Simulation summary

compound  space group  case  method  theoretical VBM–CBM gap [eV]  experiment
triclinic NO₂  P1̄  at 1.5 GPa  RS-DDH  6.2  -
monoclinic C₁₀H₈As₃O₆Ta  C2  -  HSE12  2.7  -
AlGa2N3  Cmc21  -3% uniaxial strain along [001]  HSE06@PBE  4.0  AlGa2N3 (alloy, P63mc): band gap = 4.09 eV (film, photoluminescence peak)
tetragonal Co₂Pt₂PdNi  P4mm  (001) plane strained biaxially by -1.5%  PBEsol+DMFT  0.0  -
tetragonal Sr₂IrPt₃In₄  P4̄m2  -  HSE06 hybrid DFT  0.0  -
monoclinic BaSrBi₄O₁₂  C2/m  (001) plane strained biaxially by +0.8%  DSH  3.8  -
LiLa2AuO2Se2  P-4m2  -  evGW0@r2SCAN  2.5  -
trigonal Sr₂AgHgBi₂  P3m1  -  DFT-LDA  0.0  -